We ran LDA on CdMnSe2 [Cm] (+0.75% uniaxial strain along [001]) and found that its calculated electronic band gap is 0.63 eV.
When In3AlN4 [P3m1] is calculated with SevenNet-l3i5+D3(BJ) (machine-learned potential), the bulk modulus B0 is 143 GPa.
We ran PBE0@PBE on Mg1 O4 Zn3 [Pm] and found that its calculated electronic band gap is 3.68 eV. In the lab, Mg1 O4 Zn3 (alloy, P63mc) shows a band gap of 3.83 eV (film, optical absorption).
We ran PBEsol on rhombohedral double perovskite Ba2BiTaO6 (remark: doubtful) and found that its shortest center-to-vertex distance in the Ba coordination polyhedron is 2.713 Å.
When Co2 Fe3 Ni1 [P-3m1] (keeping the Fe3Co2Pd lattice) is calculated with PBEsol, the average DOS within approximately ±0.2 eV of the Fermi level is 1.251 states/eV per atom, the spin polarisation near the Fermi level is -74.83 % and the maximum spin magnetic moment on a single atom is 2.806 μ_B.
We ran PBE on Fe1 Mn3 Zn4 [P4/mmm] and found that its magnetic moment is 1.32 μ_B/atom.
When Hf1 Mg2 O6 Ti1 [R3] is calculated with PBEsol, the theoretical density is 5.702 g/cm3, the average nearest-neighbor distance is 1.968 Å, the unit-cell parameter a is 5.181 Å, the lattice parameter c is 13.94 Å and the mean bond length between the Hf site and its 6 nearest neighbours is 2.087 Å.
We ran PET-OMAD-S (machine-learned potential) on AlB2-type VB2 and found that its formation enthalpy is -0.80 eV/atom. Experimentally, it has a formation enthalpy of -0.70394 eV/atom (298 K).
We ran HSE06@PBE on Cd3HgTe4 [Cm] (-1% biaxial strain in the (010) plane) and found that its calculated minimum direct band gap is 1.025 eV. Experiment gives Cd0.75Hg0.25Te (alloy, F-43m) an optical gap of 1.15 eV (film, electrodeposited as x = 0.72, annealed at 300 C with Hg loss, optical absorption).
When Al2 Ba1 O6 Zr1 [P4/mmm] is calculated with PET-OMat-S (machine-learned potential), the G_VRH is 114.5 GPa, the E_Hill is 284.6 GPa, the second-order elastic constant C11 is 297.7 GPa, the second-order elastic constant C12 is 159.6 GPa, the second-order elastic constant C13 is 107.2 GPa and the second-order elastic constant C33 is 315.4 GPa.
When Ge1 O1 S4 V3 [P-6m2] is calculated with SCAN (remark: doubtful: it includes the strain energy of another functional's geometry), the formation enthalpy is -0.83 eV/atom.
When Ca2 F6 Mg2 O1 [Pmmn] is calculated with PBEsol, the electron effective mass m* is 0.51 mₑ.
We ran SevenNet-0 (machine-learned potential) on Na2 Nb1 O6 Ta1 [R3] and found that its formation enthalpy is -2.57 eV/atom.
When Ba2LaNbO6 [C2/m] (-3.6% biaxial strain in the (001) plane, other dimensions held) is calculated with PBEsol, the lowest q = 0 optical phonon frequency ν_opt (minus sign if imaginary) is 93.26 cm-1.
When Ni1 Pd1 Si2 [P21] is calculated with r2SCAN (remark: doubtful: it includes the strain energy of another functional's geometry), the formation enthalpy is -0.28 eV/atom.
We ran PBEsol on CuO [P42/mmc] (-1.5% biaxial strain in the (001) plane) and found that its average DOS within approximately ±0.2 eV of the Fermi level is 0.558 states/eV per atom and its mean magnitude of the group velocity on the Fermi surface is 2.999 10⁵ m/s.